PET-OMAD-S (machine-learned potential) predicts that HfZrV2Re2 (space group Imm2) (1 + 1 superlattice) has a shear modulus (VRH average) of 45.03 GPa, a Hill Young's modulus E_H of 124.8 GPa, an ω_max(Γ) of the simulation cell of 329.9 cm-1, a Poisson's ratio (Voigt–Reuss–Hill average) of 0.385, an aggregate compressional wave velocity V_P of 4.390 km s⁻¹ and a v_t (polycrystal) of 1.896 km s⁻¹.
r2SCAN predicts that GaSrSi (space group Pmma, orthorhombic) (1 + 1 superlattice) has a cell volume per atom of 23.7 Å3/atom.
MACE-MPA-0 (machine-learned potential) gives ordered Si0.375Ge0.375Sn0.25 (space group Pm, monoclinic) (1 + 1 superlattice) a shear modulus (VRH average) of 31.17 GPa, a Hill Young's modulus E_H of 80.42 GPa, a Poisson's ratio (Voigt–Reuss–Hill average) of 0.290, a Vickers hardness (empirical model) of 4.707 GPa, an aggregate compressional wave velocity V_P of 4.855 km s⁻¹ and a v_t (polycrystal) of 2.640 km s⁻¹.
SevenNet-0 (machine-learned potential) predicts that Sn (space group P6/mmm) has a cell volume per atom of 28.8 Å3/atom. In the lab, Sn (I41/amd) shows a volume of 27.06 Å³/atom (298 K, diffraction).
WC gives CoNi2Fe2 (space group P4/m, tetragonal) (1 + 1 superlattice) a largest atomic spin magnetic moment of 2.581 μB.
PBEsol predicts that CdPbSeTe (space group R3m, rhombohedral) has an enthalpy of formation of -0.39 eV/atom.
MACE-MPA-0 (machine-learned potential) predicts that PtPdGe2 (space group P2_1/c, monoclinic) (2 + 2 superlattice) has a B_0 of 128 GPa.
PBEsol0 gives NaMgAs (space group P4/nmm) a calculated band gap of 2.41 eV.
PBE+D2 predicts that a sheet of molybdenum diselenide (MoSe2) has an enthalpy of formation of -0.59 eV/atom.
PET-OMAD-S (machine-learned potential) predicts that BaAl4 (space group I4/mmm) has a cell volume per atom of 22.9 Å3/atom.
LDA predicts that SnK2GeSb2 (space group P3m1, trigonal) (1 + 1 superlattice) (remark: doubtful: the gap is so narrow that the bands may be inverted) has an electron band mass of 0.49 m0.
PBEsol gives Zr2SrBaO6 (space group P4/mmm, tetragonal) a calculated band gap of 3.21 eV.
PET-OMat-S (machine-learned potential) predicts that CoNiCu (space group Imm2) has an enthalpy of formation of 0.09 eV/atom.
r2SCAN gives A-type yttrium oxide (space group P-3m1, trigonal) an electron band mass of 0.78 m0.
PBEsol gives Al2In2AsP2Sb (space group Pm, monoclinic) a mean interatomic distance between indium and its 4 nearest neighbouring atoms of 2.621 Å.
PBE predicts that CoRhCrMn (space group P4/nmm, tetragonal) (1 + 1 superlattice) has a net magnetization of 1.74 μB per atom.
r²SCAN+rVV10 predicts that NbTiZrN3 (space group P3m1, trigonal) has a density of states within about 0.4 eV of the Fermi energy of 0.392 states/eV per atom.
PBEsol+D3 gives a sheet of ordered In0.5Ga0.5Te (two layers, turned 180°, Te over In) a calculated E_g^dir of 0.955 eV.
r²SCAN+rVV10 predicts that MoVSSeTe2 (space group P3m1, trigonal) (1 + 1 superlattice) has a net magnetization of 0.16 μB per atom.
LDA gives Pt2CoFeB4 (space group Pm, monoclinic) a density of states within about 0.4 eV of the Fermi energy of 0.311 states/eV per atom.
PBE predicts that VFe2Al (space group Fm-3m) (remark: doubtful: it includes the strain energy of another functional's geometry) has an enthalpy of formation of -0.41 eV/atom.
SCAN gives PtFeB2 (space group Pmc2_1, orthorhombic) (remark: doubtful) a density of states within about 0.4 eV of the Fermi energy of 0.333 states/eV per atom.
PBE gives RuZrPb2O6 (space group R3m, rhombohedral) a cell volume per atom of 13.7 Å3/atom.
TPSS gives CoMnFe2B4 (space group Pm, monoclinic) (1 + 1 superlattice) a net magnetization of 0.56 μB per atom.